Calculated properties

We ran HSE06 hybrid DFT on ZnAgAu2 in P4/mmm, no. 123 and found that its density of states within about 0.2 eV of the Fermi level is 0.243 states/eV per atom.
We ran DFT-LDA on AlZnMgBa2 in Cm, no. 8 and found that its volume is 29 Å³/atom.
When CaMg2P2O8 in P-3 is calculated with GGA-PBEsol, the shear modulus (Hill average) is 30.80 GPa, the Young's modulus (Hill average) is 82.77 GPa, the elastic constant C11 is 137.8 GPa, the elastic constant C12 is 61.98 GPa and the elastic constant C13 is 66.64 GPa.
When AlCuMg2Se4 in I-42m, no. 121 is calculated with PBEsol+D3 (remark: doubtful: it includes the strain energy of another functional's geometry), the formation energy is -0.9 eV/atom.
When TaRh2B4 in Immm is calculated with HISS, the volume is 9 Å³/atom.
We ran optB88-vdW on W2NbB6 in R-3m, no. 166 and found that its formation energy is -0.3 eV/atom.
We ran GGA-PBEsol on Lu4SrBa2O9 in R3, no. 146 and found that its volume is 16 Å³/atom.
We ran HSE06 hybrid DFT on LaTaO4 in Cmc21 (+1.5% biaxial strain in the (100) plane) and found that its lattice constant a is 3.913 Å, its lattice constant b is 15.02 Å, its lattice constant c is 5.720 Å, its density is 7.583 g/cm³, its mean distance to the nearest neighbour is 2.028 Å and its shortest distance from La to its first shell of neighbours is 2.401 Å. In experiments on LaTaO4 (Cmc21), a = 3.935, b = 14.757, c = 5.633 Å (diffraction, on the paper's own axes).
We ran HSE06 hybrid DFT on Ni2PtY3 in P4/mmm, no. 123 and found that its formation energy is -0.7 eV/atom.
We ran GGA-PBEsol on MoV2O8 in Cmm2, no. 35 (remark: without LO-TO splitting) and found that its highest zone-center phonon is 970 cm-1.
When beta-gallium oxide (-1.5% biaxial strain in the (010) plane) is calculated with PET-OMAD-S (machine-learned potential), the volume is 10 Å³/atom. In the lab, unstrained Ga2O3 (C2/m) shows a volume of 10.44 Å³/atom (273 K, diffraction).
We ran MACE-MPA-0 (machine-learned potential) on Mo4WC5 in P-6m2, no. 187 and found that its lowest optical phonon at the zone centre (negative if imaginary) is 75.22 cm⁻¹.
When Li2NaO9 in Imm2, no. 44 is calculated with SevenNet-0 (machine-learned potential) (remark: doubtful: it relaxed to a cell whose proportions differ from the given one's by over 8%), the elastic Debye temperature is 303.6 K.
When Zr2Rh in I4/mcm, no. 140 is calculated with MS-B86bl, the volume is 20 Å³/atom.
When AgAl3 in Cmcm is calculated with EAM (force field), the volume is 17 Å³/atom.
When PtZr in Pmma, no. 51 (on the lattice of TiPt) is calculated with r2SCAN meta-GGA, the density of states within about 0.2 eV of the Fermi level is 0.635 states/eV per atom and the mean Fermi velocity is 5.273 10⁵ m/s.
We ran r²SCAN+SOC on stannite SnHgCu2Se4 in I-42m, no. 121 and found that its formation energy is -0.3 eV/atom.
We ran GGA-PBEsol on Hg6SeTe5 in Pmm2 and found that its volume is 34 Å³/atom.
We ran r2SCAN meta-GGA on Cd2Rh3Sb in P-3m1, no. 164 (on the lattice of Rh3Zn2Sb) and found that its theoretical band gap is 0.0 eV.
When MgPd3O6 in Cmmm, no. 65 is calculated with r2SCAN meta-GGA (remark: doubtful), the hole mass (harmonic mean over directions) is 1.477 m_e.
When NbCo2Si2 in I4/mmm, no. 139 is calculated with SevenNet-l3i5 (machine-learned potential), the volume is 13 Å³/atom.
When NiRh3Mo2 in P-6m2, no. 187 is calculated with r2SCAN meta-GGA (remark: doubtful), the shear modulus (Hill average) is 103.2 GPa, the Young's modulus (Hill average) is 272.4 GPa, the elastic constant C11 is 390.1 GPa, the elastic constant C12 is 213.5 GPa, the elastic constant C13 is 155.6 GPa and the elastic constant C33 is 449.3 GPa.
We ran HLE17 on PbBe3TeSSe2 in Cm and found that its electron effective mass is 0.63 m_e.
We ran HSE06 hybrid DFT on Ti3Ta2N5 in P-6m2, no. 187 (on the lattice of Ta2W3N5) and found that its magnetic moment is 0.3 μB/atom.
When CuAuZr2 in P4/mmm, no. 123 is calculated with DFT-LDA, the theoretical band gap is 0.0 eV.
When BeCu2PbSe4 in I-42m is calculated with HSE06 hybrid DFT, the theoretical band gap is 0.0 eV.
We ran GGA-PBEsol on Ga3Sc4N7 in R-3m, no. 166 (remark: doubtful) and found that its static dielectric constant is 79.
We ran PET-OMAD-S (machine-learned potential) on Mg2CdS2Se in Cmc2_1, no. 36 and found that its shear modulus (Hill average) is 15.79 GPa, its Young's modulus (Hill average) is 43.15 GPa, its Poisson's ratio (Hill average) is 0.367, its longitudinal speed of sound in a polycrystal is 4.654 km/s, its transverse speed of sound in a polycrystal is 2.136 km/s and its elastic Debye temperature is 247.3 K.
When PbSnBeMgP2As2 in P1, no. 1 is calculated with SevenNet-0 (machine-learned potential), the formation energy is -0.1 eV/atom.
We ran GGA-PBEsol on Ca4BiSeSI in I-4m2 and found that its bulk modulus is 41 GPa.
When CaPb4S5 in I4/m is calculated with r2SCAN meta-GGA, the lattice constant a is 9.376 Å, the lattice constant c is 5.925 Å, the density is 6.561 g/cm³, the mean distance to the nearest neighbour is 2.893 Å and the mean distance from S to its 6 nearest neighbours is 2.965 Å.
When CoFe2 in I4/mmm, no. 139 (at 12 GPa) is calculated with AM05, the density of states within about 0.2 eV of the Fermi level is 0.627 states/eV per atom, the mean Fermi velocity is 4.171 10⁵ m/s, the spin polarisation near the Fermi level is -36.68 % and the largest spin moment on one atom is 2.496 μB.